crystal & space group & case & method & remark & result & measured \\
\hline
cubic Hf₃TiO₈ & P-43m, No. 215 & - & SevenNet-l3i5 (machine-learned potential) & - & formation energy -3.38 eV per atom & - \\
orthorhombic NaLaZr₂O₆ & Pmma, No. 51 & +1.2% (010) biaxial strain & r2SCAN & - & longest distance from O to its first shell of neighbours 2.376 Å; strain normal to the (010) plane -0.767 % & - \\
Fe7Co4Ni3 & P4/mmm & at 4 GPa & r2SCAN+rVV10 & - & magnetic moment 2.15 μB per atom & - \\
κ-Co₃AlC & - & - & rev-vdW-DF2 & doubtful & density of states within about 0.2 eV of the Fermi level 0.510 states/eV per atom & - \\
orthorhombic TaNbO₅ & Pmn2₁, No. 31 & - & HSE06@PBE & - & calculated band gap 3.99 eV & - \\
In₅GaS₆ & - & two-dimensional structure, at the lattice parameters of In₅GaSe₆ & r2SCAN+rVV10 & doubtful & electron affinity 4.76 eV & - \\
monoclinic In₅P₃As₂ & Cm, No. 8 & ε = +2.4% along [010], all other strain components zero & r2SCAN & - & energy relative to the unstrained cell 5.305 meV/atom; uniaxial stress, positive in tension 2.590 GPa & - \\
trigonal TlGaSSe & P3m1, No. 156 & +1.5% (0001) biaxial strain & PBE+D3(BJ) & - & energy relative to the unstrained cell 2.770 meV/atom; mean in-plane stress, positive in tension 1.171 GPa & - \\
LaLuCO & R3m & +1.5% uniaxial strain along [0001] & PBEsol & without LO-TO splitting & highest zone-center phonon 540 cm⁻¹ & - \\
orthorhombic HfZr₂TiO₈ & Amm2, No. 38 & - & r2SCAN & - & formation energy -3.64 eV per atom & - \\
orthorhombic Sr₂HfTiO₆ & Amm2, No. 38 & uniaxial strain ∥ [100]: +2.4% & LDA & doubtful & electron effective mass 1.66 electron masses & - \\
NbZr3O8 & P-4m2 & at 4.5 GPa & revPBE & doubtful & density of states within about 0.4 eV of the Fermi level 0.255 states/eV per atom & - \\
NiSi2 & Fm-3m & -2% uniaxial strain along [001] & PBEsol & - & volume 13.0 Å³ per atom & unstrained NiSi2 (Fm-3m): volume 13.17 Å³/atom (diffraction) \\
monoclinic TiNb₂TaO₈ & Pm, No. 6 & - & PBE & - & volume 11.7 Å³ per atom & - \\
t-zirconium oxide & - & -1.5% (001) biaxial strain & PBEsol & - & calculated smallest direct gap 4.192 eV & ZrO2 (tetragonal, P42/nmc): smallest direct gap 5.87 eV (film, nanostructure, 5 nm layers in Al2O3 nanolaminate, Al2O3 absorption subtracted, optical transmission and reflection) \\
monoclinic SiVN₂F₂ & Pm, No. 6 & - & PET-OMat-S (machine-learned potential) & - & shear modulus (Hill average) 27.82 GPa; Young's modulus (Hill average) 67.60 GPa & - \\
monoclinic Ti₃MoSi₃Ge & Pm, No. 6 & +2% (001) biaxial strain & PBE & - & density of states within about 0.2 eV of the Fermi level 0.595 states/eV per atom & - \\
half-Heusler HfNiSi & - & (001) biaxial strain, ε∥ = +3%, ε⊥ = 0 & PBEsol & - & lowest optical phonon at the zone centre (negative if imaginary) 219.3 cm⁻¹ & - \\
rhombohedral PbGe₂Si₇ & R3m, No. 160 & - & PBE & - & density of states within about 0.2 eV of the Fermi level 0.098 states/eV per atom & - \\
grattarolaite (Fe₃PO₇) & - & +2.4% (0001) biaxial strain & mBJ & not the ground state & magnetic moment 1.36 μB per atom & - \\
cubic tin(IV) nitride & I-43d, No. 220 & - & PBEsol & - & electron effective mass 0.09 electron masses & - \\
rhombohedral Li₄CoZnIn₂ & R3m, No. 160 & -0.8% (10-10) biaxial strain & PBEsol & - & density of states within about 0.2 eV of the Fermi level 0.445 states/eV per atom; energy relative to the unstrained cell 0.674 meV/atom; mean in-plane stress, positive in tension -0.944 GPa & - \\
Hg3InGa2C3 & P-62m & - & PET-MAD-S 1.6 (machine-learned potential) & - & shear modulus (Hill average) 34.62 GPa; Young's modulus (Hill average) 91.39 GPa; elastic constant C11 187.9 GPa; elastic constant C12 80.85 GPa; elastic constant C13 31.13 GPa; elastic constant C33 128.7 GPa & - \\
cubic Ni₃O₄ & Fd-3m, No. 227 & pressurized to 8 GPa & r2SCAN+rVV10 & - & magnetic moment 0.00 μB per atom & - \\